Computed values

| Compound | Space group | Case | Functional | Remark | Result | observed |
|---|---|---|---|---|---|---|
| Sc3In2AlN6 | Pm | - | r²SCAN | - | unit cell dimension a 4.513 angstrom; b-axis length 4.508 angstrom; c-axis lattice parameter 7.091 angstrom | - |
| W3Mo3Cr2N8 | P3m1 | - | GGA-PBEsol | - | unit cell dimension a 2.804 angstrom; c-axis lattice parameter 22.16 angstrom | - |
| FrAu3Se2 | P-3m1 | Ag_Au, 1 out of 18 | r²SCAN | - | unit cell dimension a 6.466 angstrom; c-axis lattice parameter 5.403 angstrom; mean distance between the dopant and its 2 nearest neighbours 2.513 angstrom; change in average atomic volume 0.083 % | - |
| LiFeSi2O6 | C2/c | - | HSE | not the ground state | unit cell dimension a 9.710 angstrom; b-axis length 8.722 angstrom; c-axis lattice parameter 5.305 angstrom | a = 9.664, b = 8.66, c = 5.293 Å (powder, 295 K, X-ray diffraction, on the paper's own axes) |
| HNiOF | R3m | Pd_Ni, 1 out of 7 | r²SCAN | - | unit cell dimension a 3.113 angstrom; c-axis lattice parameter 14.12 angstrom; mean distance between the dopant and its 6 nearest neighbours 2.204 angstrom; change in average atomic volume 2.948 % | - |
| AgZn2InTe4 | I-42m | Cd_In, 1 out of 4 | r²SCAN | - | unit cell dimension a 6.274 angstrom; c-axis lattice parameter 12.66 angstrom; mean distance between the dopant and its 4 nearest neighbours 2.815 angstrom; change in average atomic volume -0.431 % | - |
| Ca3SbBr3 | Pm-3m | - | r²SCAN | - | unit cell dimension a 6.102 angstrom | - |
| TaCo3 | I4/mmm | Nb_Ta, 1 out of 8 | r²SCAN | - | unit cell dimension a 3.608 angstrom; c-axis lattice parameter 7.437 angstrom; mean distance between the dopant and its 12 nearest neighbours 2.578 angstrom; change in average atomic volume 0.057 % | - |
| Y2Pt4InGe3 | C222 | Ga_Ge (8-fold site), 1 out of 9 | GGA-PBEsol | - | unit cell dimension a 5.760 angstrom; b-axis length 5.792 angstrom; c-axis lattice parameter 11.15 angstrom; mean distance between the dopant and its 8 nearest neighbours 2.781 angstrom; change in average atomic volume -0.026 % | - |
| Cu2GeTe3 | Cm | Zn_Ge, 1 out of 5 | r²SCAN | - | unit cell dimension a 7.320 angstrom; b-axis length 12.67 angstrom; c-axis lattice parameter 4.207 angstrom; mean distance between the dopant and its 4 nearest neighbours 2.637 angstrom; change in average atomic volume -0.867 % | - |
| TiPt7 | C2/m | Zr_Ti, 1 out of 4 | r²SCAN | - | unit cell dimension a 5.567 angstrom; b-axis length 5.566 angstrom; c-axis lattice parameter 8.397 angstrom; mean distance between the dopant and its 12 nearest neighbours 2.791 angstrom; change in average atomic volume 1.083 % | - |
| Zr5S2Se8 | P-1 | Sb_S, 1 out of 4 | r2SCAN+D3(BJ) | - | unit cell dimension a 3.776 angstrom; b-axis length 7.180 angstrom; c-axis lattice parameter 14.47 angstrom; mean distance between the dopant and its 3 nearest neighbours 2.904 angstrom; change in average atomic volume 0.108 % | - |
| CuAu-ordered CuInS2 | P-4m2 | - | r²SCAN | - | unit cell dimension a 3.933 angstrom; c-axis lattice parameter 5.488 angstrom | a = 3.932, c = 5.498 Å (single crystal, single-crystal X-ray diffraction) |
| Au2AgZn4 | R-3m | - | r²SCAN | - | unit cell dimension a 4.382 angstrom; c-axis lattice parameter 20.92 angstrom; density ρ 10.93 g/cm3; average nearest-neighbor distance 2.592 angstrom; min. internuclear distance 2.558 angstrom | - |
| wurtzite-derived BeSiN2 | - | Se_Si, 1 out of 8 | HSE | - | unit cell dimension a 4.978 angstrom; b-axis length 5.745 angstrom; c-axis lattice parameter 4.760 angstrom; mean distance between the dopant and its 4 nearest neighbours 2.007 angstrom; change in average atomic volume 2.766 % | - |
| W2Se3Te | P1 | - | r2SCAN+D3(BJ) | - | unit cell dimension a 3.355 angstrom; b-axis length 5.802 angstrom; c-axis lattice parameter 13.84 angstrom | - |